First-principles data

(100)-oriented LaTaGe surface [P4/nmm, #129], 6.1 Å thin film | r2SCAN meta-GGA | mean density of states in a window of roughly ±0.2 eV centred on EF 1.082 states/eV per atom
TiTa2Ru4Al [R-3m], (11-20) surface, 10.9 Å film | HSE06 hybrid DFT | calculated band-gap energy 0.0 eV
(110)-oriented NbAu surface [P4/mmm, #123], 8.0 Å thin film | r2SCAN meta-GGA | WF 4.3 eV
(010)-oriented SrH2PbO2Br2 surface [Cm, #8], 10.1 Å thin film | HSE06 hybrid DFT | calculated minimum vertical band gap 4.316 eV
La4Te2SeS [P2/m, #10], neutral O interstitial (O_i), 32-atom supercell, referenced to the pure elements | SevenNet-0 (machine-learned potential) | defect formation energy -4.6 eV
(11-20)-oriented Ga2Al3As2Sb3 surface [R3m, #160], 8.4 Å thin film | HSE06 hybrid DFT | IP 5.3 eV
Y2PTe [R-3m, #166] | r²SCAN-L (remark: doubtful: it includes the strain energy of another functional's geometry) | ΔHf -1.7 eV per atom
wolframite-type zinc molybdate, Fe on the Zn site (FeZn), 1 out of 4 | mBEEF | total magnetic moment per cell 4 μB | largest atomic spin magnetic moment 3.645 μB
Sr6Mg2N [Fm-3m, #225] | HSE06 hybrid DFT | mean density of states in a window of roughly ±0.4 eV centred on EF 0.783 states/eV per atom
HfTi3Cr2Si4 [Amm2, #38] | r2SCAN meta-GGA | V/N 15 Å^3/atom
K2TaNbO6 [Cm], neutral K vacancy (site 1 of 2), 30-atom cell | DSH (remark: doubtful: the k-mesh, or the interpolation on it, may be too coarse) | calculated largest gap near EF 3.380 eV; vs experiment: undoped KTa0.5Nb0.5O3 (alloy): band gap 3.6 eV
MgSn2ZnO4 [Pm, #6], neutral Mg-on-Sn antisite (MgSn) (site 1 of 2), 32-atom supercell, referenced to the pure elements | r²SCAN+rVV10 | defect formation energy -2.4 eV
BaPd2Al3 [P6/mmm], Ni substituting for Pd, 1 in 12 | vdW-DF-C09 | mean density of states in a window of roughly ±0.4 eV centred on EF 0.623 states/eV per atom
Ge6SnSe8 [R-3, #148], freestanding sheet, layer count 2 | rVV10 | electron affinity χ 5.1 eV
PtNiF2 [R-3m, #166], neutral interstitial F (F_i), 36-atom supercell, referenced to the pure elements | GGA-PBEsol | defect formation energy -1.5 eV
(10-10)-oriented La2Zn3Al6 surface [P-62m, #189], 20.1 Å thin film | r2SCAN meta-GGA | surface energy 1.4 J/m^2
Ga7HgP4As4 [P1, #1], short dopant–dopant distance | DFT-LDA (remark: doubtful: it includes the strain energy of another functional's geometry) | pair interaction energy (negative = attractive) -0.142 eV
(110)-oriented Rh2NiAl surface [Fm-3m, #225], 6.2 Å thin film | HSE06 hybrid DFT | calculated band-gap energy 0.0 eV
YbHg [Pm-3m, #221] | HISS | calculated band-gap energy 0.0 eV
(10-11)-oriented Li2CaAg2P2 surface [R-3m, #166], 7.3 Å thin film | PET-OMat-S (machine-learned potential) | surface energy 0.8 J/m^2
CsRbK4Br6 [C2/m, #12] | PET-MAD-S 1.6 (machine-learned potential) | vt (polycrystal) 1.620 km s⁻¹ | Debye characteristic temperature from elastic data 158.1 K
Ga4PAs2Sb [Pm, #6], neutral Sb vacancy defect (VSb), 32-atom supercell, referenced to the pure elements | r²SCAN+rVV10 (remark: doubtful: it includes the strain energy of another functional's geometry) | defect formation energy 2.5 eV
TaNiGe [P-62m], neutral Ta-on-Ni antisite, 27-atom cell, from the pure elements | MACE-MPA-0 (machine-learned potential) | defect formation energy 0.8 eV
Ba4Au2AsP [P2/m, #10], neutral Cu interstitial (Cu_i), supercell size: 32 atoms | AM05 (remark: doubtful) | total magnetic moment per cell 0.217 μB | largest atomic spin magnetic moment 0.029 μB
La2CrO6 [C2/c, #15], F on the O site (FO) (site 3 of 3), 1 out of 24 | DD-r²SCANH | calculated largest gap near EF 2.914 eV | calculated energy gap between occupied and unoccupied states 2.914 eV | total magnetic moment per cell 1 μB | largest atomic spin magnetic moment 0.868 μB; vs experiment: undoped La2CrO6 (C2/c): band gap 2.39 eV (powder, diffuse reflectance absorption edge)
YNbO4 [P2/c], (010) surface, 5.4 Å film | BEEF-vdW | calculated band-gap energy 4.1 eV; vs experiment: bulk YNbO4 (monoclinic fergusonite, C2/c): band gap 4.55 eV (powder, UV-vis diffuse reflectance)
Co3Pd [P4/mmm, #123], neutral B interstitial (B_i), Pd-rich limit, 32-atom supercell | SevenNet-l3i5 (machine-learned potential) | defect formation energy -0.2 eV
Zr5In2Sn [I4/mcm, #140] | r²SCAN+rVV10 | mean density of states in a window of roughly ±0.4 eV centred on EF 1.055 states/eV per atom
(11-20)-oriented ScAu2AgGa2 surface [P-3m1, #164], 8.9 Å thin film | GGA-PBEsol | mean density of states in a window of roughly ±0.2 eV centred on EF 0.520 states/eV per atom
MnGa12 [Im-3], (001) surface, 11.2 Å film | r2SCAN meta-GGA (remark: doubtful) | surface energy 0.6 J/m^2
PdAu4In [C2/m, #12], neutral Au vacancy defect (VAu) (next to 7 Au, 3 In and 2 Pd), 36-atom supercell, referenced to the pure elements | GGA-PBEsol | defect formation energy 0.6 eV
Zr2ZnPd8Ag [I4mm, #107], middle dopant pair | GGA-PBEsol (remark: doubtful: the result may have an error that comes from the set-up or the analysis) | pair interaction energy (negative = attractive) -0.909 eV